{"formula": "B11 ZrAg", "sg": "P4/nmm", "xc": "r2SCAN meta-GGA", "average on-site force constant of Zr [N/m]": 143, "average on-site force constant of Ag [N/m]": 85}
{"formula": "cubic LuH₂", "xc": "r2SCAN meta-GGA", "volume per atom [Å³/atom]": 10.4, "expt.": "volume = 10.62 Å³/atom (diffraction)"}
{"formula": "Ca₂TaWN₅", "sg": "Cmc2₁", "case": "temp. 300 K", "xc": "r2SCAN meta-GGA", "median group velocity vg of the heat carriers in the most thermally resistive direction [km/s]": 1.4, "median relaxation time of heat-carrying phonons along the lowest-κ direction [ps]": 4.7}
{"formula": "Zn₂Ge₂AsP₃", "sg": "C2", "xc": "r2SCAN meta-GGA", "electronic contribution to the dielectric constant": 11.2, "ionic dielectric constant ε_ion": 1.63, "refractive index (RI)": 3.34, "birefringence": 0.051, "normal-incidence reflectivity from ε∞": 0.291, "electronic polarizability [Å³ per formula unit]": 30.2}
{"formula": "melilite-type Ba₂CoSi₂O₇", "case": "temp. 600 K", "xc": "r2SCAN+U", "cubic anharmonic force as a percentage of the harmonic force at classical thermal displacements": 21, "four-phonon percentage of the total scattering rate of heat-carrying phonons": 14, "percentage of κ_lat carried by phonon coherences": 25}
{"formula": "AgBi3O2(PO4)2", "sg": "P1", "case": "holes", "xc": "HSE06 with spin–orbit coupling", "Seebeck coefficient (1e+18 cm⁻³ doping, 600 K) [μV/K]": 734, "Seebeck coefficient (1e+19 cm⁻³ doping, 600 K) [μV/K]": 535, "Seebeck coefficient (1e+20 cm⁻³ doping, 600 K) [μV/K]": 337, "Seebeck coefficient (1e+21 cm⁻³ doping, 600 K) [μV/K]": 143}
{"formula": "CuMn₂InSe₄", "sg": "I-42m", "case": "temp. 300 K", "xc": "r2SCAN+rVV10", "lattice component of thermal conductivity (κl) [W/m·K]": 5.3, "isotope-pure lattice thermal conductivity (LTC) [W/m·K]": 5.3, "lattice thermal conductivity at a grain size of 100 nm [W/m·K]": 2.7, "thermal diffusivity of the lattice [mm²/s]": 3.2, "constant-volume heat capacity [MJ/(m³ K)]": 1.62, "heat-capacity-weighted anharmonic linewidth (% of frequency)": 2.1}
{"formula": "Sr2Zn(OH)6", "sg": "P21/c", "xc": "r2SCAN meta-GGA", "ωLO,max [1/cm]": 3685}
{"formula": "scheelite-type KRuO₄", "xc": "r2SCAN meta-GGA", "√⟨u_c²⟩ of K at 298 K [Å]": 0.137, "u_rms,⊥c(K, 298 K) [Å]": 0.147, "√⟨u_c²⟩ of Ru at 298 K [Å]": 0.130, "u_rms,⊥c(Ru, 298 K) [Å]": 0.124, "√⟨u_c²⟩ of O at 298 K [Å]": 0.161, "u_rms,⊥c(O, 298 K) [Å]": 0.164}
{"formula": "Ag3PS4", "sg": "Pmn21", "xc": "r2SCAN with spin–orbit coupling", "intrinsic thermopower at 900 K with a scattering rate proportional to the density of states [μV/K]": -850}
{"formula": "AgBiOF2", "sg": "Cmcm", "xc": "r2SCAN meta-GGA", "ωLO,max [1/cm]": 511}
{"formula": "Ba2YFeO6", "sg": "Fm-3m", "xc": "r2SCAN+U", "Ba root mean square displacement (1D RMSD) at 0 K [Å]": 0.035, "Y root mean square displacement (1D RMSD) at 0 K [Å]": 0.033, "Fe root mean square displacement (1D RMSD) at 0 K [Å]": 0.034, "O root mean square displacement (1D RMSD) at 0 K [Å]": 0.059}